Simulation summary

At the PET-OMat-S (machine-learned potential) level, the (11-20) facet of wurtzite InAs (slab thickness = 4.3 Å) shows a surface energy γ of 0.35 J/m2. As measured, InAs (F-43m) has a surface energy of 0.43 J/m² (single crystal, (110) face, indentation).
According to LDA, a 2D form of WMoVS$_{6}$ (Cm, No. 8) (1 monolayer) has a calculated band gap of 0.00 eV.
At the PBE level, the (110) facet of TaNbC$_{2}$ (P4/mmm, No. 123) (slab thickness = 4.5 Å) (remark: doubtful: it includes the strain energy of another functional's geometry) shows a surface energy γ of 1.64 J/m2.
According to PBE, the (100) facet of SbVO$_{4}$ (I-4m2, No. 119) (slab thickness = 3.9 Å) has an ionization energy of 6.78 eV.
At the PBEsol level, Mo$_{2}$CoS$_{4}$ (C2/m, No. 12) shows an average DOS within approximately ±0.2 eV of the Fermi level of 0.535 states/eV per atom.
According to HSE06@PBE, the (001) surface of rock-salt ZnO (Fm-3m) (17.1 Å film) has a CBM depth below vacuum of 3.96 eV. In experiments on ZnO (P63mc), the electron affinity is 4.3 eV (n-type).
At the PBEsol level, Ta$_{2}$O$_{5}$ (Cmmm, No. 65) shows a cell volume per atom of 13.7 Å^3/atom. Measurements on Ta2O5 (Pmmm) find a volume of 12.73 Å³/atom (diffraction).
At the PBEsol level, the (11-20) surface of MgGeN2 (P3m1) (11.2 Å film) shows a surface energy γ of 1.17 J/m2.
At the PBE+D3(BJ) level, HfSSe (P3m1, No. 156) shows an E$_{form}$ of -1.52 eV per atom.
According to PET-OMAD-S (machine-learned potential), Be$_{2}$Pb$_{2}$AsP$_{3}$ (R3m, No. 160) has a single-crystal elastic constant C44 of 26.02 GPa and a maximum zone-centre phonon frequency ω$_{max}$ of the modelled cell of 499.3 cm-1.
At the LDA level, a 2D form of AlGa$_{5}$Se$_{3}$S$_{3}$ (remark: doubtful) shows a CBM depth below vacuum of 3.82 eV.
At the PET-OMat-S (machine-learned potential) level, $\mathrm{In_{Si}}$ in MgZnSiO$_{4}$ (Imma, No. 74) (substitution level 1/8) shows a ΔE$_{sub}$ of 3.54 eV.
According to SevenNet-0 (machine-learned potential), GaAlSb$_{2}$ (P-4m2, No. 115) has a cell volume per atom of 30.2 Å^3/atom.
At the PBEsol level, ZrCuSiAs (P4/nmm) shows a unit-cell parameter a of 3.639 Å and a lattice constant c of 9.516 Å. Experimentally, it has a = 3.674, c = 9.571 Å.
At the GLLB-SC level, a sheet of PbHgSe2 (R3m) (2 layers) shows a calculated minimum vertical band gap of 0.452 eV.
According to r²SCAN, a neutral O interstitial in LiBa3Ru2O9 (P63/mmc) (30-atom cell) (remark: not the ground state) has a total spin magnetic moment of the cell of 8.048 μB and a largest on-site spin moment of 1.210 μB.